DFT results

When the hafnium zirconium tin sulfide HfZrSn2S8 in I-4m2 is calculated with r2SCAN meta-GGA, the atomic volume is 23.7 Å³/atom.
When the Gd-Au-Sn compound GdAuSn in P63mc is calculated with r2SCAN meta-GGA, the atomic volume is 23.9 Å³/atom.
When the Sr-La-Mg-In compound Sr2La2MgIn3 in R3m is calculated with GGA-PBEsol, the atomic volume is 30.9 Å³/atom.
We ran r2SCAN meta-GGA on PtBr3 in C2/c and found that its atomic volume is 28.1 Å³/atom. In experiments on PtBr3 (R-3), the volume is 27.06 Å³/atom (diffraction).